Simulation summary

crystal	symmetry	system	method	result	observed
tetragonal Co3PtNi2	I41/amd	(001)-plane biaxial strain: +2.4%	PBEsol	a-axis length 3.671 Å; unit-cell parameter c 20.42 Å; ρ_calc 11.81 g/cm3; average distance from each atom to its closest neighbor 2.468 Å; shortest Pt–neighbor distance in the first coordination shell 2.536 Å; longest Pt–neighbour distance in the first coordination sphere 2.596 Å	-
rhombohedral Ag7Cu	R-3m	-	r2SCAN	a-axis length 2.884 Å; unit-cell parameter c 55.44 Å; ρ_calc 10.21 g/cm3; average distance from each atom to its closest neighbor 2.809 Å; shortest Cu–neighbor distance in the first coordination shell 2.682 Å; longest Cu–neighbour distance in the first coordination sphere 2.884 Å	-
hexagonal SrPtNi4	P-6m2	-	r2SCAN	a-axis length 5.150 Å; unit-cell parameter c 4.001 Å; ρ_calc 9.351 g/cm3; average distance from each atom to its closest neighbor 2.552 Å	-
hexagonal pentacopper silicide	P-62m	-	r2SCAN	a-axis length 4.398 Å; unit-cell parameter c 4.139 Å; ρ_calc 8.283 g/cm3; average distance from each atom to its closest neighbor 2.510 Å	Cu5Si (cubic, P4332): density 7.9 g/cm³
Hf3MoN3	R3m	at 1.5 GPa	r2SCAN	a-axis length 3.121 Å; unit-cell parameter c 31.46 Å; ρ_calc 12.64 g/cm3; average distance from each atom to its closest neighbor 2.206 Å; shortest Hf–neighbor distance in the first coordination shell 2.187 Å; longest Hf–neighbour distance in the first coordination sphere 2.280 Å	-
CoCrS2Br2	-	sheet, +2% uniaxial strain along a shortest lattice vector	PBEsol	a-axis length 3.477 Å; lattice constant b 8.993 Å; average distance from each atom to its closest neighbor 2.315 Å; geometric thickness (center to center of the outermost atoms) 5.693 Å; shortest S–neighbor distance in the first coordination shell 2.203 Å; longest S–neighbour distance in the first coordination sphere 2.390 Å	-
L12 Ag3In	-	-	r2SCAN	a-axis length 4.191 Å; ρ_calc 9.891 g/cm3; average distance from each atom to its closest neighbor 2.963 Å	a = 4.144 Å (diffraction)
CTe2	Pa-3	-	r2SCAN+rVV10	a-axis length 7.508 Å; ρ_calc 4.194 g/cm3; average distance from each atom to its closest neighbor 1.905 Å; shortest interatomic distance involving Te 1.905 Å	-
monoclinic Cu2ZnSnS3Se	Cc	(001)-plane biaxial strain: +1%	r2SCAN	a-axis length 11.04 Å; lattice constant b 7.890 Å; unit-cell parameter c 7.708 Å; ρ_calc 4.813 g/cm3; average distance from each atom to its closest neighbor 2.327 Å; shortest Se–neighbor distance in the first coordination shell 2.455 Å	-
orthorhombic W3TaB4	Amm2	-	r2SCAN	a-axis length 6.209 Å; lattice constant b 3.195 Å; unit-cell parameter c 8.527 Å; ρ_calc 15.23 g/cm3; average distance from each atom to its closest neighbor 2.098 Å; shortest W–neighbor distance in the first coordination shell 2.324 Å	-
Rh3Pt4	Immm	-	r2SCAN	a-axis length 2.749 Å; lattice constant b 3.878 Å; unit-cell parameter c 19.26 Å; ρ_calc 17.62 g/cm3; average distance from each atom to its closest neighbor 2.732 Å; shortest Rh–neighbor distance in the first coordination shell 2.725 Å	-
tetragonal Li2CdSiTe4	I-42m	under uniaxial strain of -0.75% in the [001] direction	HSE06	a-axis length 6.226 Å; unit-cell parameter c 12.53 Å; ρ_calc 4.545 g/cm3; average distance from each atom to its closest neighbor 2.613 Å; shortest Li–neighbor distance in the first coordination shell 2.720 Å; longest Li–neighbour distance in the first coordination sphere 2.720 Å	-
tetragonal In5GaTe8	I-4	under uniaxial strain of -1.5% in the [001] direction	r2SCAN	a-axis length 10.21 Å; unit-cell parameter c 8.873 Å; ρ_calc 5.971 g/cm3; average distance from each atom to its closest neighbor 2.819 Å; shortest In–neighbor distance in the first coordination shell 2.837 Å; longest In–neighbour distance in the first coordination sphere 3.223 Å	-
tetragonal Zn2GeSiP4	I-4	-	r2SCAN	a-axis length 5.409 Å; unit-cell parameter c 10.59 Å; ρ_calc 3.809 g/cm3; average distance from each atom to its closest neighbor 2.291 Å	-
Pt5NiGe3	Amm2	at 3 GPa	r2SCAN	a-axis length 3.554 Å; lattice constant b 11.46 Å; unit-cell parameter c 6.501 Å; ρ_calc 15.70 g/cm3; average distance from each atom to its closest neighbor 2.444 Å; shortest Ge–neighbor distance in the first coordination shell 2.373 Å	-
trigonal Ta3WTi2C6	P-3m1	under uniaxial strain of -1% in the [11-20] direction	r2SCAN	a-axis length 3.114 Å; unit-cell parameter c 15.27 Å; ρ_calc 11.66 g/cm3; average distance from each atom to its closest neighbor 2.186 Å; shortest Ti–neighbor distance in the first coordination shell 2.180 Å; longest Ti–neighbour distance in the first coordination sphere 2.203 Å	-